Calculated properties

Task: estimate the hybrid DFT (HSE06) result for nickel palladium silicide (NiPd3Si8) (space group Pm-3m).
Answer: volume per atom 15.2 Å^3/atom

Task: estimate the BEEF-vdW result for barium indium oxide (Ba3In2O6) (space group I4/mmm).
Answer: volume per atom 18.1 Å^3/atom
As measured, it has a volume of 17.29 Å³/atom (diffraction).

Task: estimate the hybrid DFT (HSE06) result for intermetallic Cu3Ga2Al (space group P4/mmm).
Answer: volume per atom 13.7 Å^3/atom

Task: estimate the hybrid DFT (HSE06) result for MnCaSi2O6 (space group R-3) (-3% uniaxial strain along [11-20]).
Answer: volume per atom 12.7 Å^3/atom
As measured, unstrained MnCaSi2O6 (C2/c) has a volume of 11.48 Å³/atom (diffraction).

Task: estimate the DFT (PBEsol) result for TlInSeCl6 (space group I-4) (-1.6% uniaxial strain along [001]).
Answer: volume per atom 25.6 Å^3/atom

Task: estimate the DFT (PBEsol) result for BiLi2RbBr3Cl3 (space group P1) (-0.5% biaxial strain in the (100) plane).
Answer: volume per atom 31.2 Å^3/atom

Task: estimate the PET-MAD-S 1.6 (machine-learned potential) result for intermetallic Sc2PdCuAl4 (space group Amm2).
Answer: volume per atom 16.8 Å^3/atom

Task: estimate the DFT (r2SCAN) result for SrMg2Sn2 (space group I4/mmm).
Answer: volume per atom 28.9 Å^3/atom

Task: estimate the DFT (r2SCAN) result for intermetallic BaCuZnGa (space group R3m).
Answer: volume per atom 23.5 Å^3/atom

Task: estimate the DFT (PBEsol) result for intermetallic Nb2CrFe (space group Fm-3m).
Answer: volume per atom 14.0 Å^3/atom

Q: What does DFT (r2SCAN) give for intermetallic HgCu4 (space group I4/m) (-2% uniaxial strain along [110])?
A: The volume per atom is 13.3 Å^3/atom.

Task: estimate the MACE-MPA-0 (machine-learned potential) result for titanium nitride (Ti4N3) (space group Cmmm) (-2.25% uniaxial strain along [010]).
Answer: volume per atom 10.7 Å^3/atom